Simulation summary

Cd4Zn2STe5 (space group P3m1) was studied in Stillinger-Weber (force field), where its volume per atom equals 30.2 Å³/atom.
Within PET-OMat-S (machine-learned potential), Sr2Ru4SiGe3 (space group Amm2) is found to have a volume per atom of 19.5 Å³/atom.
Hf2GeN (space group P6_3/mmc) (+1.2% biaxial strain in the (0001) plane) was studied in DFT (r2SCAN), where its volume per atom equals 15.3 Å³/atom.
Within hybrid DFT (HSE06), Cs2NaCdF6 (cesium sodium cadmium fluoride) (space group Fm-3m) (at 4 GPa) is found to have a volume per atom of 16.7 Å³/atom.
TiPd3 (space group I4/mmm) was studied in hybrid DFT (HSE06), where its volume per atom equals 14.8 Å³/atom. In the lab, TiPd3 (Pm-3m) shows a volume of 13.94 Å³/atom (diffraction).
Zr6Al2GaC3 (zirconium aluminum gallium carbide) (space group C2/m) (-2% biaxial strain in the (001) plane) was studied in DFT (r2SCAN), where its volume per atom equals 16.7 Å³/atom.
Within MACE-MPA-0 (machine-learned potential), NaCrTiS4 (sodium chromium titanium sulfide) (space group Cm) (at 2.5 GPa) is found to have a volume per atom of 19.5 Å³/atom.
the Ta-Pd-Al compound TaPd2Al (space group P4/mmm) (+2% biaxial strain in the (001) plane) was studied in DFT (PBEsol), where its volume per atom equals 15.1 Å³/atom.
YGe2TaO8 (space group I-4m2) was studied in r2SCAN+D3(BJ), where its volume per atom equals 11.8 Å³/atom.
Cd4Cu4S7Se (space group P3m1) was studied in PET-OMAD-S (machine-learned potential), where its volume per atom equals 20.8 Å³/atom.
the La-Hf-Zn compound LaHf2Zn (space group P4/mmm) was studied in SevenNet-l3i5 (machine-learned potential), where its volume per atom equals 23.5 Å³/atom.
Within DFT (r2SCAN), the Ca-Ag-Sn compound CaAg2Sn3 (space group P6/mmm) is found to have a volume per atom of 25.8 Å³/atom.
Within optB86b-vdW, Sn2Pb2CGe3 (space group Pmm2) is found to have a volume per atom of 27.5 Å³/atom.
Within MS-PBEl, SrAs2Se2S2 (space group P1) is found to have a volume per atom of 30.1 Å³/atom.
Within DFT (r2SCAN), TiNb2MoN4 (titanium niobium molybdenum nitride) (space group Pmm2) is found to have a volume per atom of 10.2 Å³/atom.
Within AM05, Hg2Cd2Se3Te (space group Pm) is found to have a volume per atom of 30.6 Å³/atom.
AuIn4AlTe8 (gold indium aluminum telluride) (space group P-42m) was studied in DFT (PBEsol), where its volume per atom equals 33.4 Å³/atom.
NaNiO2 (sodium nickel oxide) (space group P2_1/c) was studied in r2SCAN+rVV10, where its volume per atom equals 9.7 Å³/atom. As measured, NaNiO2 (C2/m) has a volume of 9.98 Å³/atom (diffraction).
Rh2AgZn3 (space group P4/mmm) was studied in MS2, where its volume per atom equals 13.8 Å³/atom.
ordered Mg0.25Cd0.75Se (space group P-43m) was studied in DFT (PBEsol), where its volume per atom equals 27.7 Å³/atom.
4H-SiC (space group P63mc) (+1.5% biaxial strain in the (10-10) plane) was studied in DFT (PBEsol), where its volume per atom equals 10.6 Å³/atom. In experiments on unstrained SiC (24-layer polytype, R3m), the volume is 10.37 Å³/atom (diffraction).
Mn8B3C (space group P422) was studied in DFT (PBEsol), where its volume per atom equals 8.4 Å³/atom.
Ti3HfCN3 (space group I4mm) was studied in DFT (PBEsol), where its volume per atom equals 10.1 Å³/atom.
Within DFT (PBEsol), the Mn-In compound MnIn2 (space group P4/mmm) is found to have a volume per atom of 20.4 Å³/atom.